According to PET-MAD-S 1.6 (machine-learned potential), indium antimonide (P4/mmm) (P = 1.5 GPa) (remark: without LO-TO splitting) has a highest zone-center phonon of 134 cm-1. Experiment gives InSb (zincblende, F-43m) at ambient pressure a highest zone-centre phonon of 179.6 cm⁻¹ (300 K, polarized micro-Raman).

According to MACE-MPA-0 (machine-learned potential), CdHgSbCl (P3m1) (remark: without LO-TO splitting) has a highest zone-center phonon of 160 cm-1.